First-principles data

According to SevenNet-l3i5 (machine-learned potential), Bi₂TlIn (space group P3m1) has an elastic stiffness c44 of 4.75 GPa, a Voigt-Reuss-Hill Poisson ratio ν_VRH of 0.406, a longitudinal sound velocity vl (polycrystalline) of 2.142 km s⁻¹, a transverse acoustic velocity vT in polycrystalline form of 0.851 km s⁻¹ and an elastic Debye temperature θD of 82.26 K. At the rev-vdW-DF2 level, B2 AgSc shows an elastic stiffness c44 of 45.59 GPa, a Voigt-Reuss-Hill Poisson ratio ν_VRH of 0.343, a longitudinal sound velocity vl (polycrystalline) of 4.438 km s⁻¹, a transverse acoustic velocity vT in polycrystalline form of 2.172 km s⁻¹ and an elastic Debye temperature θD of 268.1 K. At the SevenNet-0 (machine-learned potential) level, ScNaF4 (space group R-3m) shows an elastic stiffness c44 of 33.45 GPa. At the EAM (force field) level, Al₂Co (space group P3̄m1) (remark: doubtful: it relaxed to a cell whose proportions differ from the given one's by over 8%) shows an elastic stiffness c44 of 41.30 GPa, a Voigt-Reuss-Hill Poisson ratio ν_VRH of 0.298, a longitudinal sound velocity vl (polycrystalline) of 5.957 km s⁻¹, a transverse acoustic velocity vT in polycrystalline form of 3.196 km s⁻¹ and an elastic Debye temperature θD of 434.5 K. At the PET-OMat-S (machine-learned potential) level, ordered Sn₀.₅Ge₂.₅N₄ (space group R3̄m) shows an elastic stiffness c44 of 131.9 GPa. According to MACE-MPA-0 (machine-learned potential), Zn₆Cd₂S₅Se₃ (space group P3m1) has an elastic stiffness c44 of 15.52 GPa. According to MACE-MPA-0 (machine-learned potential), PbTiBa₂O₆ (space group P4/mmm) has an elastic stiffness c44 of 66.12 GPa, a Voigt-Reuss-Hill Poisson ratio ν_VRH of 0.262, a longitudinal sound velocity vl (polycrystalline) of 5.538 km s⁻¹, a transverse acoustic velocity vT in polycrystalline form of 3.144 km s⁻¹ and an elastic Debye temperature θD of 424.3 K. At the PET-MAD-S 1.6 (machine-learned potential) level, Al7As2Sb5 (space group R3m) shows an elastic stiffness c44 of 27.96 GPa, a Voigt-Reuss-Hill Poisson ratio ν_VRH of 0.266, an empirical-model Hv of 4.580 GPa, a longitudinal sound velocity vl (polycrystalline) of 4.832 km s⁻¹, a transverse acoustic velocity vT in polycrystalline form of 2.729 km s⁻¹ and an elastic Debye temperature θD of 299.1 K. According to r²SCAN+rVV10, MgSnTe2 (space group P4/mmm) has an elastic stiffness c44 of 20.25 GPa, a Voigt-Reuss-Hill Poisson ratio ν_VRH of 0.246, a longitudinal sound velocity vl (polycrystalline) of 3.973 km s⁻¹, a transverse acoustic velocity vT in polycrystalline form of 2.307 km s⁻¹ and an elastic Debye temperature θD of 247.7 K. According to PET-OMat-S (machine-learned potential), MnFe4Pd2Ni3 (space group P4mm) has an elastic stiffness c44 of 109.2 GPa, a Voigt-Reuss-Hill Poisson ratio ν_VRH of 0.303, a longitudinal sound velocity vl (polycrystalline) of 5.593 km s⁻¹, a transverse acoustic velocity vT in polycrystalline form of 2.973 km s⁻¹ and an elastic Debye temperature θD of 428.0 K. Measurements on Ga2O3 (C2/m) find a Poisson's ratio of 0.31 (single crystal, resonant ultrasound spectroscopy) and a Debye temperature of 562 K (single crystal, from elastic constants measured by resonant ultrasound spectroscopy). According to CHGNet 0.3.0 (machine-learned potential), Ga₂O₃ (space group R3̄) has an elastic stiffness c44 of 45.94 GPa, a Voigt-Reuss-Hill Poisson ratio ν_VRH of 0.302, a longitudinal sound velocity vl (polycrystalline) of 6.105 km s⁻¹, a transverse acoustic velocity vT in polycrystalline form of 3.251 km s⁻¹ and an elastic Debye temperature θD of 492.2 K. According to MACE-MPA-0 (machine-learned potential), AlIn₂P₃ (space group I4̄m2) has an elastic stiffness c44 of 47.45 GPa.